Simulation summary

Sr3SCl4 in #156
functional: DFT-r2SCAN
volume: 31 Å³/atom

VTcCl6 in #162
functional: r²SCAN+U
volume: 27 Å³/atom

AlVO4 in #152
functional: DFT-r2SCAN
volume: 15 Å³/atom

MnNi2Be2 in I4mm
functional: DFT-r2SCAN
volume: 10 Å³/atom

Ba2PoTe4 in #12
functional: r²SCAN+rVV10
volume: 40 Å³/atom

Sc2TiC3 in P63/mmc, no spin
functional: DFT-r2SCAN
volume: 12 Å³/atom

MnMoTeBr3 in #36
functional: r²SCAN+U+rVV10
volume: 30 Å³/atom

Pd3Zn in #221
functional: DFT-r2SCAN
volume: 15 Å³/atom

Ti2Ni2Be15 in R-3m
functional: DFT-r2SCAN
volume: 9 Å³/atom

SrLaCoFeO6 in F-43m
functional: r²SCAN+U
volume: 11 Å³/atom

NaFe(PO4)(OH) in #2
functional: r²SCAN+U
volume: 10 Å³/atom

GdN in #194
functional: DFT-r2SCAN
volume: 15 Å³/atom
measured: GdN (Fm-3m): volume 15.62 Å³/atom (diffraction)

K2CmF6 in #71
functional: DFT-r2SCAN
volume: 17 Å³/atom

Rb2PtAs2 in #63
functional: DFT-PBE
volume: 32 Å³/atom

ScB2C in Cmmm
functional: DFT-r2SCAN
volume: 9 Å³/atom

Sr3CdCl8 in #166
functional: vdW-DF3-opt2
volume: 29 Å³/atom